Ba5SiO4Cl6 (C2/c): theory against experiment

### Volume
| source | value | notes |
|---|---|---|
| lab | 24.78 Å³/atom | diffraction |
| DFT-r2SCAN | 24.97 Å³/atom | calculated |
| r²SCAN+rVV10 | 24.37 Å³/atom | calculated |